Simulation summary

tetragonal Be₁₅CrO₁₆ (P4̄m2) by r2SCAN+U → lowest optical phonon frequency 36 1/cm
rhombohedral B₂BiZr₂ (R3̄m) by rev-vdW-DF2 → cell volume per atom 15.8 Å³ per atom
tetragonal InSn₂Y (P4/mmm) by GGA-PBEsol → shear modulus μ 24 GPa, tensile modulus 64 GPa
triclinic CaGeO₂₈Si₇SrTa₄ (P1) by r²SCAN → theoretical energy gap 4.52 eV
orthorhombic Ba₂CuO₆W (Cmc2₁) by r2SCAN+U (remark: the magnetic order is undecided) → magnetic moment 0.10 μB per atom
cubic BiEr₃MgSe₃ (Pm3̄m) by r2SCAN+rVV10, from the optical spectrum → plasma frequency ω_p of the free electrons 4.51 eV
monoclinic Sb₂Zn(120) surface (P2₁/c) by r2SCAN+rVV10 (remark: perhaps lowered by a distortion) → surface formation energy 0.54 J m-2
CsSm5Te8 (C2/m) by r2SCAN+rVV10 → ρ 5.84 g cm⁻³, energy above the lowest-energy combination of other phases 27 meV per atom
monoclinic Cu₂Ga₂SSe₃ (C2) by HSE → theoretical lowest direct bandgap 1.55 eV, ρ 5.22 g cm⁻³, energy above the lowest-energy combination of other phases 5 meV per atom [experiment: CuGaS0.5Se1.5 (alloy, I-42d): band gap = 1.87 eV (experimental value quoted from Samanta)]
monoclinic Be₂₄Mg₆S₅Se₂₅ (Pm) by HSE → theoretical energy gap 2.78 eV
monoclinic AsLa₂LiO₆ (P2/c) by r2SCAN, from the elastic constants → longitudinal elastic wave velocity of the polycrystalline aggregate 5.44 km s⁻¹, shear-wave speed in the polycrystal 2.75 km s⁻¹, θ_D from the elastic constants C_ij 370 K
monoclinic Ac₂O₄ (C2/m), temperature: 300 by HSE → c-axis κ_l at T = 300 K obtained by solving the BTE at the HSE06 level 6.09 W m⁻¹ K⁻¹